Calculated properties

Q: What does DFT-HSE06 give for Sr2AuBi (space group Fm-3m)?
A: The computed least direct gap is 0.67 eV and the computed band gap with spin-orbit coupling is 0.39 eV.

Q: What does DFT-r2SCAN give for ZnSb2O6 (space group P42/mnm)?
A: The computed band gap is 1.65 eV.
In the lab, ZnSb2O6 (P42/mnm) shows a band gap of 3.35 eV (powder, UV-vis diffuse reflectance).

Q: What does PET-MAD give for the (112) surface plane of MoFe2B4 (space group Immm)?
A: The adsorption energy of whole N2 by a learned potential, which relaxed the structures is -0.77 eV.

Q: What does DFT-r2SCAN give for MnFe3Al4 (space group I4/mmm)?
A: The density is 5.35 g/cm³, the energy above competing phases is 62 meV/atom, the cohesive energy is 4.16 eV/atom and the states at Fermi level is 0.45 per eV per atom.

Q: What does DFT-r2SCAN give for the (110) surface of ScCo (space group Pm-3m) (remark: on (110), with the saddle 0.78 eV below the gas)?
A: The barrier to splitting gaseous H2O in r2SCAN is 0.00 eV.

Q: What does r2SCAN+rVV10 give for melilite-type Ba2MgSi2O7?
A: The volume is 15.1 Å³/atom.

Q: What does a hydrogen-like model (on r2SCAN's band mass) give for the Li_i defect in AgGeSiP3 (space group Cm) (remark: a hydrogen-like estimate)?
A: The defect's donor level, below the conduction-band bottom is 0.02 eV and the defect's deepest level, from the nearer band edge is 0.02 eV.

Task: estimate the r2SCAN+rVV10 result for Sc5Ge2Te2 (space group Cmce).
Answer: volume 21.7 Å³/atom